Computed values

optB88-vdW run on NbIr3 [Pm-3m], +3% uniaxial strain along [111] finished: mean atomic volume = 15.4 Å³ per atom [observed: unstrained NbIr3 (Pm-3m): volume = 14.72 Å³/atom (diffraction)]